Calculated properties

PBEsol run on Ga3AlP2As2 (space group R3m, No. 160) finished: volume per atom = 21.4 Å^3/atom
rev-vdW-DF2 run on InVSbF6 (space group P3, No. 143), all spins aligned parallel finished: volume per atom = 16.6 Å^3/atom
r²SCAN run on K4LiCuAsP (space group Cm) finished: volume per atom = 28.0 Å^3/atom
r²SCAN run on AlCr3ZnMnSe8 (space group R3m, No. 160) finished: volume per atom = 21.3 Å^3/atom
SevenNet-l3i5 (machine-learned potential) run on SnCe3La3Mg (space group P-4m2, No. 115), biaxial ε_∥ = +3%, (110) plane finished: volume per atom = 31.4 Å^3/atom
PBEsol run on WVCN (space group P3m1, No. 156) finished: volume per atom = 9.5 Å^3/atom
PET-OMAD-S (machine-learned potential) run on SnGa3Mg4Sr4 (space group Pm, No. 6) finished: volume per atom = 27.2 Å^3/atom
SCAN+rVV10 run on La2MnIr3P4 (space group P-4m2) finished: volume per atom = 16.3 Å^3/atom
r²SCAN run on LiRbGeF6 (space group P312, No. 149) finished: volume per atom = 15.3 Å^3/atom
PBEsol run on Co4RuIrSc2C2 (space group I4/mmm, No. 139) finished: volume per atom = 11.6 Å^3/atom
SevenNet-0 (machine-learned potential) run on Cd2SSe (space group Pmmn, No. 59) finished: volume per atom = 22.3 Å^3/atom
r2SCAN+rVV10 run on NiCo5 (space group Cmmm, No. 65), uniaxial [100] strain of +1.6% finished: volume per atom = 10.7 Å^3/atom
r2SCAN+D3(BJ) run on C34H28N4 (space group C2/m) finished: volume per atom = 9.7 Å^3/atom; vs expt.: volume 10.25 Å³/atom (296 K, diffraction)
SevenNet-0 (machine-learned potential) run on PdAg3PtNb (space group Pm, No. 6), chemically ordered, Pm finished: volume per atom = 16.8 Å^3/atom
HSE06 run on wurtzite MgSe (space group P63mc), -1.5% uniaxial strain along [11-20] finished: volume per atom = 26.1 Å^3/atom
SevenNet-l3i5+D3(BJ) (machine-learned potential) run on Sc2CF2 (space group R-3m, No. 166) finished: volume per atom = 12.7 Å^3/atom
GFN1-xTB (tight binding) run on Al3GaP4 (space group Pmm2, No. 25) finished: volume per atom = 21.7 Å^3/atom
r²SCAN run on Sn2GeSiP4 (space group I-4, No. 82) finished: volume per atom = 22.2 Å^3/atom
HSE06 run on CaSiF6 (space group R-3, No. 148), uniaxial [0001] strain of -1% (remark: doubtful: the pseudopotential, basis or grid may have caused an error) finished: volume per atom = 15.0 Å^3/atom
r²SCAN run on Ga6AlAs7 (space group R3m, No. 160) finished: volume per atom = 22.8 Å^3/atom
r²SCAN run on InMo2C (space group P63/mmc, No. 194) finished: volume per atom = 14.7 Å^3/atom
SevenNet-l3i5 (machine-learned potential) run on In2MgSiSe6 (space group R-3, No. 148) finished: volume per atom = 24.1 Å^3/atom
r²SCAN run on SnGaKS4 (space group I-4, No. 82) finished: volume per atom = 28.4 Å^3/atom
PBEsol run on CuLiPb2S2F2 (space group P-4m2, No. 115), biaxial ε_∥ = -3.6%, (001) plane finished: volume per atom = 16.3 Å^3/atom